Calculated properties

chrysoberyl (beryllium aluminium oxide); BLYP; modulus of elasticity in shear (isotropic) 141 GPa; polycrystalline elastic modulus E 344 GPa; isotropic Poisson ratio ν 0.222; elastic constant C11 390 GPa; elastic constant C12 112 GPa; elastic constant C13 90.0 GPa; vs experiment: shear modulus = 160 GPa (chrysoberyl, single crystal, 298 K, isotropic average), Young's modulus = 446 GPa, Poisson's ratio = 0.3
post-perovskite calcium iridate; MS2; cell volume per atom 11.3 Å³/atom; vs experiment: volume = 11.31 Å³/atom (293 K, diffraction)
type-a potassium trifluorocuprate(II); r²SCANh (remark: in its own antiferromagnetic order); magnetic moment per atom 0.00 μB per atom
Heusler Ni2MnSn [Fm-3m]; DFT-r2SCAN; heat of formation -0.24 eV/atom; vs experiment: formation enthalpy = -119 kJ/mol (give or take 0.03, by high-temperature direct reaction calorimetry)
MnV2O4 [Fd-3m]; LAK; cell volume per atom 11.3 Å³/atom; vs experiment: volume = 11.04 Å³/atom (diffraction)
perovskite YTiO3 [Pnma]; revPBE+D3; magnetic moment per atom 0.20 μB per atom; vs experiment: saturation moment per atom = 0.166 μB (single crystal)
rock-salt cobaltous oxide [Fm-3m]; PBEsol+U (remark: on the crystal relaxed again in that); high-frequency dielectric constant ε_∞ 6.46; vs experiment: electronic permittivity = 5.3 (experimental column of Table I)
LaAu2Ge2 [I4/mmm]; optB88-vdW; cell volume per atom 21.4 Å³/atom
GdC2 [I4/mmm]; DFT-PBEsol; unit cell dimension a 3.672 Å; c lattice constant 6.212 Å; vs experiment: a = 3.718, c = 6.275 Å (α, tetragonal CaC2 type)
Fe4O5 [Cmcm]; r²SCAN+D3; heat of formation -1.52 eV/atom
Ba3Gd2P4S16 [Pbcn]; optB88-vdW; heat of formation -1.28 eV/atom
CsPbI2Br [Pnma], on the r2SCAN+rVV10 structure; DFT-HSE06; calculated minimum vertical gap between the valence and conduction bands 2.38 eV
KCN (potassium cyanide) [Pmmn]; HSE06+D3; modulus of elasticity in shear (isotropic) 6.16 GPa; polycrystalline elastic modulus E 16.7 GPa; isotropic Poisson ratio ν 0.352
B2 thallium monobromide; rVV10; calculated minimum vertical gap between the valence and conduction bands 1.73 eV; vs experiment: smallest direct gap = 3.02 eV (CsCl structure, 4.2 K, X6+ to X6-)
LaCoGe3 [I4mm]; DFT-r2SCAN; cohesive energy E_coh 4.63 eV/atom
Tl2Cu2SnS4 [Ibam]; LAK; heat of formation -0.47 eV/atom
Ba2In2Se5 [Pbca]; r²SCANh; cell volume per atom 31.5 Å³/atom; vs experiment: volume = 30.57 Å³/atom (diffraction)
EuBiW2O9 [Pnma]; revPBE+D3; Eu spin moment 5.96 Bohr magnetons
half-Heusler LaPdBi; DFT-PBE; unit cell dimension a 6.956 Å; vs experiment: a = 6.82 Å
Ni3S4 (trinickel tetrasulfide) [Fd-3m]; PET-OMATPES (a learned potential that was trained on r²SCAN), at its own relaxed structure and not DFT's; heat of formation -0.47 eV/atom; vs experiment: formation enthalpy = -301.2 kJ/mol (298 K)
BaSm2ZnO5 [Pnma]; DFT-PBEsol; unit cell dimension a 12.475 Å; lattice parameter b 5.769 Å; c lattice constant 7.160 Å; vs experiment: a = 12.588, b = 5.812, c = 7.204 Å (powder X-ray Rietveld refinement, on the paper's own axes)
marcasite-type RuP2 [Pnnm]; revPBE; unit cell dimension a 5.155 Å; lattice parameter b 5.941 Å; c lattice constant 2.912 Å; vs experiment: a = 5.117, b = 5.891, c = 2.871 Å (diffraction, on the paper's own axes)
EuO (europous oxide) [Fm-3m]; DFT-r2SCAN; Eu spin moment 6.63 Bohr magnetons; vs experiment: ordered moment = 6.9 μB (rock salt, for Eu)
BaMn2Sb2 [I4/mmm]; revPBE; Mn spin moment 3.83 Bohr magnetons; vs experiment: ordered moment = 3.83 μB (tetragonal ThCr2Si2-type, single crystal, for Mn, 6 K, single-crystal neutron diffraction)